Simulation summary

HSE gives the Co-Ag-Sn compound Co2AgSn (space group P4/mmm, No. 123) a total magnetic moment per atom of 0.78 μB/atom.

DFT-LDA predicts that manganese diboride (MnB2) (space group P6/mmm, No. 191) (remark: not the ground state) has a total magnetic moment per atom of 0.54 μB/atom. In the lab, it shows a saturation moment per atom of 0.0833 μB (AlB2 type, bulk magnetic measurements).

GGA-PBEsol predicts that the Co-Ni-Pd compound Co8NiPd (space group Pmmn, No. 59) (periodic 2/2 multilayer) (remark: doubtful: differences from other cells or methods may come from unequal k-meshes, smearings or other settings) has a total magnetic moment per atom of 1.44 μB/atom.

TM predicts that USbTe (space group P4/nmm) has a total magnetic moment per atom of 0.88 μB/atom. When it is measured, the saturation moment per atom is 0.6433 μB (2 K, vibrating-sample magnetometry).

TM predicts that the Ti-V-Cr compound Ti10VCr (space group P-62m, No. 189) (periodic 1/1 multilayer) has a total magnetic moment per atom of 0.25 μB/atom.

rev-vdW-DF2 predicts that the niobium vanadium selenide NbVSe4 (space group R3m, No. 160) (periodic 1/1 multilayer) has a total magnetic moment per atom of 0.12 μB/atom.

GGA-PBEsol gives Zn2VSe2S2 (space group C2, No. 5) (periodic 1/1 multilayer) a total magnetic moment per atom of 0.14 μB/atom.

PBEsol+SOC predicts that Fe2Pt2NiAuCu2 (space group P-4m2, No. 115) (periodic 2/2 multilayer) has a total magnetic moment per atom of 0.94 μB/atom.

DFT-LDA predicts that the yttrium titanium oxide Y3TiO (space group Pm-3m, No. 221) (remark: doubtful) has a total magnetic moment per atom of 0.00 μB/atom.

HSE predicts that CrHfCN (space group I-4m2, No. 119) (periodic 1/1 multilayer) has a total magnetic moment per atom of 0.68 μB/atom.

MGGAC gives the manganese iron germanide Mn2FeGe3 (space group Cmmm, No. 65) a total magnetic moment per atom of 1.03 μB/atom.

HSE predicts that Co3Pt (space group I4/mmm) has a total magnetic moment per atom of 1.54 μB/atom.

r²SCAN predicts that the Au-Ti-Cu compound Au4TiCu (space group Amm2, No. 38) (periodic 1/1 multilayer) has a total magnetic moment per atom of 0.15 μB/atom.

GGA-PBEsol predicts that Tb2CuInC (space group P4/mmm) has a total magnetic moment per atom of 2.48 μB/atom.

GGA-PBEsol predicts that the Mo-W-Fe-Pt compound MoWFe2Pt4 (space group P4/mmm, No. 123) (periodic 1/1 multilayer) has a total magnetic moment per atom of 0.82 μB/atom.

WC gives Cr2Co2SiGe (space group P-6m2, No. 187) (periodic 1/1 multilayer) a total magnetic moment per atom of 0.64 μB/atom.

GGA-PBEsol gives KErO2 (space group R-3m) a total magnetic moment per atom of 0.75 μB/atom.

HISS gives the Ti-Ag-Au compound Ti2AgAu (space group Pmm2, No. 25) (periodic 3/3 multilayer) a total magnetic moment per atom of 0.83 μB/atom.

HSE predicts that MnPtSe2S2 (space group P21/m) (2 + 2 superlattice) has a total magnetic moment per atom of 0.50 μB/atom.

DFT-LDA gives the Co-Au-Ni compound CoAu2Ni2 (space group I4mm, No. 107) a total magnetic moment per atom of 0.51 μB/atom.

PBEsol+SOC predicts that the Ba-Mg-Co-Pt compound Ba2Mg4CoPt (space group Amm2, No. 38) (periodic 1/1 multilayer) has a total magnetic moment per atom of 0.04 μB/atom.

GGA-PBEsol gives Ni6CuAu (space group P2/m) (1 + 1 superlattice) a total magnetic moment per atom of 0.38 μB/atom.

DFT-LDA predicts that the Sc-Ru-Co compound Sc2Ru3Co (space group R-3m, No. 166) has a total magnetic moment per atom of 0.04 μB/atom.

HSE03 gives a nanosheet of neptunyl fluoride (NpO2F2) a total magnetic moment per atom of 0.20 μB/atom.